Calculated properties

Formula; Symmetry; Case; Functional; Remark; Result; measured
tetragonal Ru2Ge3; -; -; optB86b-vdW; -; heat of formation -0.33 eV atom⁻¹; -
cesium tetrachloromercurate; Pnma, no. 62; -; HSEsol; -; heat of formation -1.58 eV atom⁻¹; -
copper indium telluride; I-42d, no. 122; -; BLYP; -; bulk modulus B 34 GPa; bulk modulus = 36 GPa
B20 RuGe; -; -; HSEsol; -; unit-cell parameter a 4.792 Å; a = 4.85 Å (cubic)
goslarite (ZnSO4·7H2O); -; -; PBE+D3; -; "unit-cell parameter a 6.690 Å; unit-cell edge length b 11.852 Å; length of lattice vector c 12.027 Å"; -
natalyite (NaVSi2O6); -; -; PBEsol; -; net spin moment 0.20 μB per atom; -
tungsten tetraboride; P63/mmc, no. 194; -; MS2; -; "second-order elastic constant C33 1029 GPa; second-order elastic constant C44 74.0 GPa; second-order elastic constant C66 219 GPa"; -
CeN; Fm-3m; -; r2SCAN+rVV10; -; V/N 16.2 Å³/atom; volume = 15.73 Å³/atom (diffraction)
alpha-chromium(III) oxide; -; after r2SCAN+U structural relaxation; CAM-B3LYP; -; computed VBM–CBM gap 7.97 eV; band gap = 3.3 eV (crystalline)
trippkeite copper(II) metaarsenite; -; -; HSEsol; -; heat of formation -1.13 eV atom⁻¹; -
C15 NbCr2; Fd-3m; -; r2SCAN+D4; -; heat of formation 0.15 eV atom⁻¹; formation enthalpy = -8.701 kJ/mol (drop solution calorimetry)
defect chalcopyrite HgGa2S4; I-4; -; r2SCAN+rVV10; -; computed VBM–CBM gap 2.07 eV; band gap = 2.79 eV (thiogallate, 300 K, indirect, optical)
tetragonal molybdenum disilicide; -; -; BLYP; -; heat of formation -0.12 eV atom⁻¹; formation enthalpy = -131.8 kJ/mol (tetragonal, 298 K)
pyrite-type ruthenium diselenide; -; -; PBE0; -; computed smallest direct gap 2.37 eV; -
neodymium ditelluride; P4/nmm, no. 129; -; r2SCANh; 4f levels left out; computed VBM–CBM gap 0.00 eV; band gap = 0.48 eV
beta-iron monoboride; Pnma, no. 62; -; rev-vdW-DF2; -; V/N 7.9 Å³/atom; volume = 8.23 Å³/atom (300 K, diffraction)
OsTe2; Pa-3; -; r2SCAN+rVV10; -; V/N 22.0 Å³/atom; volume = 21.81 Å³/atom (diffraction)
rock-salt KBr; Fm-3m; -; SCAN; -; unit-cell parameter a 6.566 Å; a = 6.6 Å (NaCl type, 298 K)
Ga1 K1 Se4 Sn1; I222, no. 23; lattice parameters and atomic positions from r2SCAN+rVV10; evGW0; -; computed smallest direct gap 3.52 eV; Ga1 K1 Se4 Sn1 (γ, cubic, Pa-3): band gap = 2.1 eV
lithium hydroxide; P4/nmm, no. 129; -; vdW-DF3-opt2; -; heat of formation -1.64 eV atom⁻¹; formation enthalpy = -484.93 kJ/mol (298.15 K)
lithium hydride; Fm-3m, no. 225; -; revPBE+D3; -; static dielectric constant κ 11.7; static permittivity = 13.2 (298 K, 6Li isotope)
rubidium carbonate; P21/c, no. 14; -; r2SCAN; -; V/N 18.0 Å³/atom; volume = 17.97 Å³/atom (diffraction)
double perovskite Cs2NaFeCl6; Fm-3m; -; r2SCANh; -; V/N 27.8 Å³/atom; volume = 27.64 Å³/atom (300 K, diffraction)
B1 Pt2; P63/mmc, no. 194; -; PBEsol; -; "unit-cell parameter a 2.900 Å; length of lattice vector c 10.336 Å"; -
Ba3GeS5; Pnma; -; HSE06+D3; -; computed smallest direct gap 3.31 eV; band gap = 3.0 eV (orthorhombic, single crystal)
α′-NaV2O5; -; -; r2SCANh; -; computed smallest direct gap 1.45 eV; optical gap = 0.9 eV (single crystal, 300 K, ellipsometry)
HgF; I4/mmm; -; HSE06+D3; -; heat of formation -1.24 eV atom⁻¹; formation enthalpy = -1.276 eV/atom (298 K)
cubic sodium chlorate; -; -; r2SCAN+D3; -; unit-cell parameter a 6.488 Å; a = 6.55 Å (NaClO3 type)
c-boron arsenide; -; -; r2SCAN; -; V/N 13.7 Å³/atom; volume = 13.63 Å³/atom (diffraction)
Cs2 P2 Se6 Sn1; P21/c, no. 14; -; r2SCAN0; -; computed smallest direct gap 3.79 eV; band gap = 2.06 eV (monoclinic)
tungsten tetrachloride; C2/m, no. 12; -; HSE06; -; V/N 28.6 Å³/atom; -
La3 Lu1 Se6; Pnnm, no. 58; -; BEEF-vdW; -; "unit-cell parameter a 14.865 Å; unit-cell edge length b 17.904 Å; length of lattice vector c 4.212 Å"; a = 14.62, b = 17.574, c = 4.154 Å (single crystal, 193 K, single-crystal X-ray diffraction, on the paper's own axes)